Computed values

CsCa₂H₅ [I4/mcm, no. 140] by r2SCAN -> net magnetic moment μ 0.00 μ_B/atom
LiErTe₂ [P3m1, no. 156] by r2SCAN+rVV10 (remark: 4f moments left out) -> net magnetic moment μ 0.00 μ_B/atom
Bi₃O₃SF [P4/nmm, no. 129] by r2SCAN+rVV10 -> ρ 9.26 g/cc, energy above the convex hull of competing phases 4 meV atom⁻¹, E_coh 3.96 eV per atom
Nb2Re [P-3m1], no spin by r2SCAN -> modulus of elasticity in shear 99 GPa, Young's modulus 261 GPa
Ca₂CoFeO₆ [P1̄, no. 2] by r2SCAN+U -> calculated band gap E_g 0.00 eV
NiCrOF5 [P1] by r2SCAN+U -> calculated band gap E_g 1.74 eV
Cs₂AgBi [Cmcm, no. 63] by r2SCAN+rVV10 -> formation energy -0.43 eV per atom
NaInTe2 [I4/mcm] by HSEsol -> calculated direct gap E_g^dir 1.54 eV, calculated electronic band gap E_g with SOC included 1.24 eV, ρ 5.39 g/cc, energy above the convex hull of competing phases -23 meV atom⁻¹
Tl₂Hg₃S₄ [C2/c, no. 15] by HSE06+D3 -> calculated direct gap E_g^dir 2.35 eV, calculated electronic band gap E_g with SOC included 2.16 eV, ρ 8.53 g/cc, energy above the convex hull of competing phases -9 meV atom⁻¹ [expt.: optical gap = 2.05 eV (at an unstated temperature)]
TmMg₃ [P6₃/mmc, no. 194] by r2SCAN -> Tm d-projected density of states at the Fermi level 2.16 per eV per Tm atom
Ba₂EuSbO₆ [I4/m, no. 87], U: 5, valence: 3 by r2SCAN+U, with Eu³⁺ and U = 5 eV -> r2SCAN+U energy of the highest occupied 4f state -3.0 eV, bottom of the unoccupied 4f states (r2SCAN+U) 2.7 eV
Li₅Ni₂Fe₂O₁₀ [C2, no. 5] by r2SCAN+U -> ρ 4.19 g/cc, energy above the convex hull of competing phases 63 meV atom⁻¹
LaYCoAlO₆ [P2₁, no. 4] by r2SCAN+U -> atomic volume 10.6 Å3/atom
MgSiF6 [P21/c] by G₀W₀@r2SCAN -> smallest direct energy gap from single-shot GW with r²SCAN orbitals and eigenvalues 13.69 eV, minimum direct gap minus fundamental gap from G0W0 on top of r2SCAN 0.00 eV
Li2BeGeO4 [I-4] by the RPA on the volume (on PBEsol's orbitals) -> V_RPA 9.35 Å3/atom
BaSnWO₆ [P312, no. 149] by PBE0 -> calculated band gap E_g 4.71 eV